DFT results

Within BEEF-vdW, AlCo3Ag (space group R3m) is found to have an atomic volume of 13.2 Å³ per atom.
KNaZn₃O₄ (space group Cm) (+0.75% biaxial strain in the (001) plane) was studied in MACE-MPA-0 (machine-learned potential), where its atomic volume equals 14.2 Å³ per atom.
VPdS₂ (space group P6̄m2) was studied in OFR2, where its atomic volume equals 15.6 Å³ per atom.
Within PBEsol, IrAg₇ (space group Fm3̄m) (at 12 GPa) is found to have an atomic volume of 15.1 Å³ per atom.
CaLa₂ZrO₆ (space group R3) was studied in GAM, where its atomic volume equals 15.6 Å³ per atom.
Y4Rh2Co2BC (space group I4/mmm) was studied in HSE06 (remark: doubtful), where its atomic volume equals 18.0 Å³ per atom.
Within MACE-MPA-0 (machine-learned potential), CoIrGe₂ (space group P2₁) (-0.8% uniaxial strain along [001]) is found to have an atomic volume of 13.8 Å³ per atom.
PdNiPtSi₂ (space group Pmc2₁) (+2.4% biaxial strain in the (100) plane) was studied in PBEsol, where its atomic volume equals 13.3 Å³ per atom.
RuCu₄Ag₄ (space group I4/mmm) was studied in PET-OMat-S (machine-learned potential), where its atomic volume equals 14.8 Å³ per atom.
Within r²SCAN+D3(BJ), CuClI (space group P-1) (+1.5% uniaxial strain along [100]) is found to have an atomic volume of 25.9 Å³ per atom.
Within r²SCAN, La₂SbO₂ (space group I4/mmm) is found to have an atomic volume of 23.0 Å³ per atom.
Within PET-MAD-S 1.6+D3(BJ) (machine-learned potential), MgZn₃S₄ (space group P4̄3m) is found to have an atomic volume of 20.0 Å³ per atom.
C₄H₆I₂N₂Zn (space group Cmcm) (at 2 GPa) was studied in r²SCAN+D3(BJ), where its atomic volume equals 14.6 Å³ per atom. Experimentally, C4H6I2N2Zn (Cmcm) at ambient pressure has a volume of 17.37 Å³/atom (220 K, diffraction).
Within MEAM (force field), CrFe₃ (space group R3̄m) is found to have an atomic volume of 11.8 Å³ per atom.
B8 barium monoxide (at 8 GPa) was studied in PET-OMAD-S (machine-learned potential), where its atomic volume equals 18.4 Å³ per atom.
Within LDA, RuNiCu (space group Imm2) (at 5 GPa) is found to have an atomic volume of 11.3 Å³ per atom.
Within SevenNet-l3i5 (machine-learned potential), HfNi₄S₄ (space group I4̄2m) is found to have an atomic volume of 16.5 Å³ per atom.
thiourea (CH4N2S) (space group Pnma) was studied in r²SCAN+D3(BJ), where its atomic volume equals 10.4 Å³ per atom. When CH4N2S (Pnma) is measured, the volume is 11.27 Å³/atom (diffraction).
Mg₂Pt₄B (space group Cmmm) was studied in r²SCAN, where its atomic volume equals 14.9 Å³ per atom.
Within SOGGA, Zr₂PdSi₂ (space group Immm) is found to have an atomic volume of 16.5 Å³ per atom.
Pb₂ZrTiO₆ (lead zirconate titanate 50/50) (space group P4/mmm) was studied in SevenNet-0 (machine-learned potential), where its atomic volume equals 13.8 Å³ per atom.
Within MACE-MPA-0 (machine-learned potential), Hf₂TaV₃C₄ (space group P3̄m1) is found to have an atomic volume of 12.7 Å³ per atom.
Within SevenNet-l3i5 (machine-learned potential), Ca2Ir4GaSi3 (space group P-4m2) is found to have an atomic volume of 17.4 Å³ per atom.
Within MACE-MPA-0 (machine-learned potential), Ca₂TeF₂ (space group P3̄m1) (-1% biaxial strain in the (11-20) plane) is found to have an atomic volume of 21.0 Å³ per atom.